According to r²SCAN, monoclinic Li<sub>2</sub>CO<sub>3</sub> in C2, monoclinic has an E<sub>f</sub> of -1.97 eV/atom. In experiments on Li2CO3 (C2/c), the formation enthalpy is -1200 kJ/mol (thermochemical compilation).
According to r²SCAN+U, monoclinic CoCrO(PO<sub>4</sub>) in C2/c, monoclinic has an atomic volume of 10.8 Å³/atom.